First-principles data

formula & symmetry & functional & V/N [A^3/atom] & lab value \\
\hline
CaAg4ZnIn2 & R-3m & r²SCAN & 20.5 & - \\
Sc2HfNbN4 & P2/m & r²SCAN & 11.2 & - \\
GaRh5S8 & F-43m & r²SCAN & 17.4 & - \\
MnCuGaAl & Pmmm & r²SCAN & 13.4 & - \\
Ca3Sn & P63/m & r²SCAN & 31.7 & - \\
CaZnAl3 & I-4m2 & r²SCAN & 20.2 & - \\
CaLa9Y2 & P4/mmm & r²SCAN & 38.5 & - \\
Sr2Mg2Pt & C2/c & r²SCAN & 29.5 & - \\
Y2HfPt3Si4 & P-4m2 & r²SCAN & 18.1 & - \\
Sr2MgPd4Bi3 & P-4m2 & r2SCAN+rVV10 & 24.1 & - \\
C14H8Mn2MoN12 & P-1 & r2SCAN+rVV10 & 12.9 & - \\
ScMn4Ge6 & I-42m & r²SCAN & 16.1 & - \\
K4Ba2GeSb4 & Cc & r2SCAN+rVV10 & 39.3 & - \\
Mg2TiRh4Ge & P4/mmm & r²SCAN & 14.2 & - \\
BaScPd & P4/nmm & r²SCAN & 33.0 & - \\
MgRu2Sn & Fm-3m & r²SCAN & 15.6 & - \\
RbCaAcCl6 & P-31c & r2SCAN+rVV10 & 34.7 & - \\
C16H19NO3 & P-1 & r2SCAN+rVV10 & 8.5 & - \\
CaLaNS & R3m & r²SCAN & 20.8 & - \\
CaYZnGa & F-43m & r²SCAN & 23.2 & - \\
La2Mg4NiAg & Amm2 & r²SCAN & 23.9 & - \\
orthorhombic Er5Si4 & - & r²SCAN & 22.3 & volume = 22.07 Å³/atom (diffraction) \\
BaNi3(CO3)4 & R32 & r2SCAN+U & 10.7 & - \\
RbTlMgF4 & I4mm & r²SCAN & 16.3 & - \\